Simulation summary

When Ga₂S₂Te (I4₁md) is calculated with SevenNet-l3i5 (machine-learned potential), the mean atomic volume is 27.2 Å³ per atom. We ran revPBE on sodium bismuth sulfide (R3̄m) and found that its mean atomic volume is 25.6 Å³ per atom. When ordered GeS₀.₂₅Se₀.₇₅ (Pm) is calculated with PBE, the conduction-band effective mass is 0.25 m_e. We ran PBE+D3 on Al2AsSb (P3m1) (-1% uniaxial strain along [1-100]) and found that its hole eff. mass (directional harmonic avg.) is 0.243 m_e, its ΔE vs. the undeformed cell is 0.747 meV per atom and its σ (uniaxial, tension positive) is -0.895 GPa. When NdRuO3 (Pm-3m) is calculated with SevenNet-0 (machine-learned potential), the mean atomic volume is 12.5 Å³ per atom. When zirconium ruthenium silicide (ZrRuSi) (P6̄2m) (+3% equibiaxial strain in (112̄0)) is calculated with r2SCAN, the ε⊥ (normal to the (112̄0) plane) is -2.233 %. When intermetallic CoRuAl (F4̄3m) is calculated with r2SCAN, the mean atomic volume is 15.6 Å³ per atom. When ordered Mg₀.₅Cd₀.₂₅Zn₀.₂₅O (P4/mmm) (+1% equibiaxial strain in (110)) is calculated with PBEsol, the ΔE vs. the undeformed cell is 1.809 meV per atom and the average in-plane stress (σxx + σyy)/2 (tensile > 0) is 2.915 GPa. We ran PBE on strontium aluminum hafnium oxide (SrAl₂HfO₆) (P4/mmm) and found that its Debye temperature ΘD from the average sound velocity is 666.9 K. We ran MACE-MPA-0+D3(BJ) (machine-learned potential) on vanadium tin sulfide (VSnS₄) (P3m1) and found that its GH is 17.91 GPa, its polycrystalline Young's modulus (Hill) is 47.47 GPa, its elastic stiffness constant C11 is 121.0 GPa, its elastic stiffness constant C12 is 39.18 GPa, its elastic stiffness constant C13 is 13.20 GPa and its elastic stiffness constant C33 is 63.37 GPa. We ran PBEsol on Tl₃BrI₂ (P4/mmm) and found that its conduction-band effective mass is 0.28 m_e. When gallium phosphide (+2% equibiaxial strain in (110)) is calculated with PW91 (remark: without LO-TO splitting), the highest Γ-point phonon frequency is 346 cm-1. Experiment gives unstrained GaP (F-43m) a highest zone-centre phonon of 364.8 cm⁻¹ (far-infrared ellipsometry). We ran r2SCAN+rVV10 on alpha-cristobalite silica (P4₁2₁2) (remark: without LO-TO splitting) and found that its highest Γ-point phonon frequency is 1182 cm-1. In experiments on it, the highest zone-centre phonon is 1196 cm⁻¹ (powder, infrared spectroscopy). We ran PBEsol on stannite Cu₂ZnSiTe₄ (I4̄2m) (using the Cu₂CdSiTe₄ cell parameters) and found that its average nearest-neighbor distance is 2.594 Å and its average of the 4 shortest interatomic distances from the Zn site is 2.711 Å. We ran PBEsol on KVOS (Pmm2) and found that its magnetization M is 0.50 Bohr magnetons per atom. We ran WC on rock-salt LaS (Fm-3m) and found that its E_f is -2.25 eV atom⁻¹. Measurements on it find a formation enthalpy of -456 kJ/mol (298 K). When CaSn2ZnO4 (P4mm) (at 2 GPa) is calculated with LDA, the calculated band-gap energy is 1.44 eV. When osmium technetium oxide (OsTcO₆) (P4/mmm) (uniaxially strained by +0.5% along [001]) is calculated with PBE, the calculated band-gap energy is 0.00 eV. When ruthenium cobalt nickel silicide (RuCoNi₂Si₈) (P2/m) is calculated with PBEsol (remark: doubtful: it includes the strain energy of another functional's geometry), the E_f is -0.46 eV atom⁻¹. When trigonal GST-147 is calculated with r2SCAN (remark: doubtful: it includes the strain energy of another functional's geometry), the E_f is -0.10 eV atom⁻¹. Experiment gives it a formation enthalpy of -135.32 kJ/mol, or -0.11687 eV/atom (layered tetradymite-like, 298 K, silver-saturated, extrapolated from 455-505 K, EMF of galvanic cells). When ordered W₀.₅Mo₀.₅Te₂ (P6̄m2) is calculated with rVV10, the bulk modulus B0 is 40 GPa. We ran PBEsol on B2 AuZn (Pm3̄m) (under 10 GPa pressure) and found that its mean atomic volume is 14.4 Å³ per atom. Experimentally, AuZn (Pm-3m) at ambient pressure has a volume of 15.48 Å³/atom (diffraction). When zincblende Si₀.₅Ge₀.₅ (+3.6% equibiaxial strain in (110)) is calculated with GFN1-xTB (tight binding), the ΔE vs. the undeformed cell is 26.03 meV per atom and the average in-plane stress (σxx + σyy)/2 (tensile > 0) is 4.686 GPa. We ran PBE+D3(BJ) on CuBiSCl₂ (Cmcm) (uniaxially strained by -2% along [100]) and found that its ΔE vs. the undeformed cell is 1.221 meV per atom and its σ (uniaxial, tension positive) is -0.843 GPa.